Calculated properties

compound & space group & system & method & remark & result & experiment \\
\hline
tetragonal Sc$_2$AgAsSe$_2$ & I$\bar{4}$m2, #119 & +1% uniaxial strain along [100] & r2SCAN meta-GGA & without LO-TO splitting & highest phonon wavenumber at q = 0 (without LO–TO splitting) 274 cm⁻¹ & - \\
rhombohedral Ga$_5$InBAs$_7$ & R3m, #160 & +1.5% uniaxial strain along [0001] & GGA-PBEsol & - & average volume per atom 22.3 Å³/atom & - \\
tetragonal YLiS$_2$ & I4$_1$/amd, #141 & - & r2SCAN meta-GGA & without LO-TO splitting & highest phonon wavenumber at q = 0 (without LO–TO splitting) 293 cm⁻¹ & - \\
tetragonal Pt$_2$Mn$_3$ & P4/mmm, #123 & - & r2SCAN meta-GGA & not the ground state & DOS near E$_F$ (about ±0.2 eV) 0.355 states/eV per atom; spin polarization near the Fermi level -33.16 %; largest atomic spin magnetic moment 4.184 Bohr magnetons & - \\
trigonal In$_3$Pd$_2$ & P$\bar{3}$m1, #164 & - & r²SCAN+SOC & - & DOS near E$_F$ (about ±0.2 eV) 0.281 states/eV per atom & - \\
chalcopyrite silver indium ditelluride & - & -2.4% biaxial strain in the (100) plane & r2SCAN meta-GGA & - & strain energy 5.199 meV per atom; average in-plane stress (σ$_{xx}$ + σ$_{yy}$)/2 (tensile > 0) -1.033 GPa & - \\
CsRbLi2Zn2O4 & C222 & +2% uniaxial strain along [001] & GGA-PBEsol & without LO-TO splitting & highest phonon wavenumber at q = 0 (without LO–TO splitting) 542 cm⁻¹ & - \\
rhombohedral TiAl$_2$SrO$_6$ & R$\bar{3}$, #148 & - & PET-OMat-S (machine-learned potential) & - & average volume per atom 12.9 Å³/atom & - \\
orthorhombic ordered CaTe$_{0.2}$Se$_{0.8}$ & Immm, #71 & at 1 GPa & mBJ & - & theoretical energy band gap 2.43 eV & - \\
monoclinic RuNb$_3$CN$_3$ & Pm, #6 & on the lattice of Mo3RuCN3 & AM05 & - & DOS near E$_F$ (about ±0.2 eV) 0.367 states/eV per atom & - \\
cubic InAgPtSc & F$\bar{4}$3m, #216 & - & GGA-PBEsol & without LO-TO splitting & highest phonon wavenumber at q = 0 (without LO–TO splitting) 212 cm⁻¹ & - \\
Nb3S5Te & Cm & - & mBEEF & - & DOS near E$_F$ (about ±0.2 eV) 0.959 states/eV per atom & - \\
Mg2TeSe & P4/nmm & 4 + 4 superlattice & r2SCAN meta-GGA & - & ΔH$_f$ -1.19 eV/atom & - \\
tetragonal MgBaPF & P4/nmm, #129 & - & WC & doubtful: it includes the strain energy of another functional's geometry & ΔH$_f$ -2.09 eV/atom & - \\
orthorhombic CaO$_3$ & Aea2, #41 & +1.5% biaxial strain in the (001) plane & HSE06+BSE & - & binding energy E$_b$ of the lowest-energy direct exciton 2.368 eV & - \\
tetragonal ordered Cs$_{1.5}$Rb$_{0.5}$Se & P$\bar{4}$m2, #115 & at 0.5 GPa & r2SCAN meta-GGA & - & softest optical mode frequency at q = 0 (negative if unstable) 41.83 cm⁻¹; direction-averaged optical dielectric constant 3.301; long-wavelength refractive index n$_∞$ averaged over polarisation directions 1.817; optical anisotropy Δn (n$_e$ − n$_o$) 0.001 & - \\
monoclinic SnMgLi$_2$S$_4$ & P2/m, #10 & - & HSE06 hybrid DFT & - & theoretical smallest valence-to-conduction band gap at the same k-point 1.802 eV; hole effective mass (harmonic mean over directions) 0.739 mₑ & - \\
K5H3F2 & C2/m & - & GGA-PBEsol & - & softest optical mode frequency at q = 0 (negative if unstable) 81.46 cm⁻¹ & - \\
rhombohedral AlZnPSe & R3m, #160 & - & GGA-PBEsol & - & long-wavelength refractive index n$_∞$ averaged over polarisation directions 2.789 & - \\
tetragonal GaTi$_2$ & I4/mmm, #139 & - & GGA-PBEsol & - & ΔH$_f$ -0.38 eV/atom & GaTi2 (P63/mmc): formation enthalpy -117 kJ/mol, or -0.404 eV per atom (give or take 0.015, by high-temperature direct synthesis calorimetry) \\
monoclinic seleninyl difluoride & P2$_1$/m, #11 & - & vdW-DF3-opt1 & - & average volume per atom 15.3 Å³/atom & SeOF2 (Pca21): volume 16.44 Å³/atom (diffraction) \\
monoclinic ordered In$_{0.5}$Ga$_{0.5}$As & Cm, #8 & -0.75% biaxial strain in the (001) plane & MACE-MPA-0 (machine-learned potential) & - & softest optical mode frequency at q = 0 (negative if unstable) 44.17 cm⁻¹ & - \\
Ba3Sn2O7 & Cmmm & -1% biaxial strain in the (001) plane & r²SCAN+D3(BJ) & - & theoretical smallest valence-to-conduction band gap at the same k-point 2.717 eV & - \\
orthorhombic PtRuMoTi & Ama2, #40 & - & GGA-PBEsol & - & average volume per atom 14.8 Å³/atom & - \\
tetragonal Be$_4$CsP$_3$ & P4/mmm, #123 & +1% uniaxial strain along [100] & r2SCAN meta-GGA & - & unit-cell parameter c 10.08 angstrom; ρ$_{calc}$ 3.155 g cm⁻³; avg. NN distance r$_{NN}$ 2.366 angstrom; minimum first-shell coordination distance d$_{min}$ of Be 2.161 angstrom; longest Be bond length in the first coordination shell 2.802 angstrom; average Poisson strain -0.131 % & - \\
monoclinic HgZnMgO$_3$ & P2/m, #10 & +1% uniaxial strain along [001] & GGA-PBEsol & doubtful & direction-averaged optical dielectric constant 6.375; long-wavelength refractive index n$_∞$ averaged over polarisation directions 2.525 & - \\
monoclinic ordered Cs$_{0.25}$Rb$_{0.25}$Na$_{0.5}$Br$_{0.25}$Cl$_{0.75}$ & Cm, #8 & - & HSE06 hybrid DFT & - & average of the 4 shortest interatomic distances from the Na site 2.833 angstrom & - \\
monoclinic Au$_2$BaSb$_2$ & P2$_1$/m, #11 & - & TM & - & DOS near E$_F$ (about ±0.2 eV) 0.344 states/eV per atom & - \\
Cd4ZnSe2Te3 & R3m & on the lattice of Hg4ZnSe2Te3 & r2SCAN meta-GGA & - & theoretical smallest valence-to-conduction band gap at the same k-point 0.551 eV & - \\
CuAl3Ga2O8 & Imm2 & - & MACE-MPA-0 (machine-learned potential) & - & Hill-averaged shear modulus G$_H$ 81.90 GPa; polycrystalline Young's modulus (Hill) 214.7 GPa; frequency of the highest optical mode at Γ in the computed cell 710.2 cm⁻¹; mixing energy relative to CuGa$_5$O$_8$ and CuAl$_5$O$_8$ in the F$\bar{4}$3m structure 25.43 meV per atom; ν$_H$ 0.310; longitudinal sound velocity v$_l$ (polycrystalline) 7.820 km/s & - \\
rhombohedral LaCaNS & R3m, #160 & - & GGA-PBEsol & without LO-TO splitting & highest phonon wavenumber at q = 0 (without LO–TO splitting) 392 cm⁻¹ & - \\
orthorhombic VSc$_3$O$_4$Cl$_4$ & Fmm2, #42 & - & r²SCAN+D3(BJ) & without LO-TO splitting & highest phonon wavenumber at q = 0 (without LO–TO splitting) 671 cm⁻¹ & - \\